Calculated properties

Compound; Symmetry; Theory; Remark; Volume [Å³/atom]; experiment
SnGe2SeTe2; P3m1, no. 156; PET-OMAD-S (machine-learned potential); -; 26.0; -
MnAl; P4/mmm; PBEsol; -; 12.8; -
yttrium oxytelluride (Y2O2Te); I4/mmm, no. 139; PBE; -; 19.4; -
Ni2Fe5; C2/m, no. 12; PET-OMat-S (machine-learned potential); -; 11.5; -
tetragonal sodium tantalum oxide; P4/mbm, no. 127; PBE; -; 12.3; NaTaO3 (Pnma): volume = 12.54 Å³/atom (diffraction)
spodumene (AlLiSi2O6); -; SevenNet-0 (machine-learned potential); -; 10.1; volume = 9.73 Å³/atom (297 K, diffraction)
MoCoSi; Pnma; PBE; -; 12.6; -
In2Al5; C2/m; LDA; -; 18.8; -
WTaN2; P3m1, no. 156; MACE-MPA-0 (machine-learned potential); -; 12.2; -
Zn8Au5Ag3; Pm-3m, no. 221; PBE; -; 16.1; -
B3 beryllium selenide; -; optB88-vdW; -; 17.4; -
MoSeTe; Pnma, no. 62; LDA; -; 21.9; -
Sn2ZrHfPb4O12; Amm2, no. 38; PBEsol; -; 14.0; -
ordered Ge0.75Si0.25; C2/m, no. 12; PBEsol; -; 22.2; -
ordered Cd0.5Zn0.5Te; I-42d, no. 122; PBEsol; -; 30.7; -
ordered W0.5Mo0.5Te2; Cm, no. 8; rVV10; -; 26.7; -
ordered Sn0.125Si0.875; C2/m, no. 12; GFN1-xTB (tight binding); -; 22.9; -
Cd2HgZn2Te5; Cm; r2SCAN; -; 32.5; -
SnO; Pmn21; PET-MAD-S 1.6+D3(BJ) (machine-learned potential); -; 19.3; SnO (P4/nmm): volume = 18.13 Å³/atom (296 K, diffraction)
Ga7As2P2Sb3; P1, no. 1; PBEsol; -; 24.7; -
Pt4PdLa; Cmmm, no. 65; PET-OMat-S (machine-learned potential); -; 18.9; -
MnMo; Cmmm, no. 65; PBEsol; -; 13.2; -
KMg3ZnAsO3; Amm2; PBE; -; 17.8; -
magnesium metatitanate (MgTiO3); C2/m, no. 12; SevenNet-l3i5+D3(BJ) (machine-learned potential); -; 10.5; MgTiO3 (R-3): volume = 10.25 Å³/atom (diffraction)
NbVO5; Cm; PBEsol; -; 13.0; -
PbSnSi4Ge6; Pm, no. 6; PBE; -; 24.8; -
Ga6InAlP4As4; P1, no. 1; PBE+D3(BJ); -; 22.4; -
cerium monotelluride (CeTe); Fm-3m, no. 225; PBEsol; -; 30.3; volume = 31.95 Å³/atom (diffraction)
Cd3Se2Te; Cmc21, no. 36; bond-order (force field); -; 29.6; -
Sn2SiGeO8; Pmmm; BLYP; -; 11.5; -
In2AgKSe4; I-4, no. 82; PBEsol; doubtful: it relaxed to a cell whose proportions differ from the given one's by over 8%; 30.0; -
VTiO4; Cmmm, no. 65; MACE-MPA-0 (machine-learned potential); -; 10.6; -